Calculated properties

According to HSE06, HfZrS4 [P-3m1, no. 164] (biaxial ε∥ = +4.5%, (0001) plane) has a theoretical electronic band gap of 1.71 eV.
According to HSE06@PBE, KAu3S2 [C2/m] has a theoretical electronic band gap of 2.03 eV.
At the PBEsol+U level, Mg5S4Se [I-4m2, no. 119] shows a theoretical electronic band gap of 2.85 eV.
At the LDA (VWN) level, Janus SnSSe [P3m1, no. 156] (biaxial ε∥ = +0.5%, (0001) plane) shows a theoretical electronic band gap of 0.55 eV. In experiments on SnSSe (alloy, P-3m1), the band gap is 1.59 eV (nanostructure, diffuse reflectance).
At the PBEsol level, Cu2PdSn [P2_1/m, no. 11] (biaxial ε∥ = +1%, (001) plane) shows a theoretical electronic band gap of 0.00 eV.
At the LDA level, GeSi3 [P2/m, no. 10] (biaxial ε∥ = -2.4%, (100) plane) shows a theoretical electronic band gap of 0.00 eV.
At the HSE06 level, Mg5ZnP2BiAs [Amm2] (on the lattice of Cd5ZnP2BiAs) shows a theoretical electronic band gap of 0.58 eV.
According to LDA, InGa2AlO6 [Cm] (-3% uniaxial strain along [100]) has a theoretical electronic band gap of 1.87 eV.
At the PBE level, PtNi3Si4 [R3, no. 146] ((0001) in-plane biaxial strain of -4.5%, no out-of-plane cell relaxation) shows a theoretical electronic band gap of 0.00 eV.
At the HSE03 level, CdSnS3 [R-3, no. 148] shows a theoretical electronic band gap of 1.29 eV.
At the HSE03 level, Sc4AlInN6 [C2, no. 5] shows a theoretical electronic band gap of 2.00 eV.
At the PBEsol level, Ti4InAlN2 [P-6m2, no. 187] (biaxial ε∥ = +1.2%, (11-20) plane) shows a theoretical electronic band gap of 0.00 eV.
According to PBE+D3(BJ), tetragonal potassium hexachlorostannate has a theoretical electronic band gap of 2.76 eV.
At the PBEsol level, In3Ga4As3Sb4 [R3m, no. 160] shows a theoretical electronic band gap of 0.00 eV.
At the PBEsol level, WMo [Pmmm, no. 47] (biaxial ε∥ = -4.5%, (100) plane) shows a theoretical electronic band gap of 0.00 eV.
At the mBJ level, LuTaO4 [P-4m2] (at 6 GPa) shows a theoretical electronic band gap of 4.03 eV.
At the PBEsol level, NbCrSi [P-62m] (+0.8% uniaxial strain along [11-20]) shows a theoretical electronic band gap of 0.00 eV.
According to HSE06@PBE, bridgmanite (magnesium metasilicate) has a theoretical electronic band gap of 8.24 eV. Experiment gives MgSiO3 (enstatite, Pbca) a band gap of 8.8 eV (300 K, normal-incidence specular reflectance).
According to LDA, CdHgAsCl [P3m1, no. 156] (pressurized to 1.5 GPa) has a theoretical electronic band gap of 0.00 eV.
At the HSE06 level, Cu2SiO4 [I-42m] (remark: not the ground state) shows a theoretical electronic band gap of 2.77 eV.
At the r2SCAN level, delta-MoN [P63mc] (at 10 GPa) shows a theoretical electronic band gap of 0.00 eV. Experimentally, MoN (P63mc) at ambient pressure has a band gap of 0 eV (a metal, no gap).
According to HSE06@PBE, Ga2AlAs3 [Cm, no. 8] has a theoretical electronic band gap of 1.20 eV.
At the rev-vdW-DF2 level, Pb2RuTaO6 [Pmm2, no. 25] shows a theoretical electronic band gap of 0.00 eV.
At the r2SCAN+rVV10 level, CuFeC2O6 [R-3] (remark: doubtful: the gap is so narrow that the bands may be crossed or inverted) shows a theoretical electronic band gap of 0.07 eV.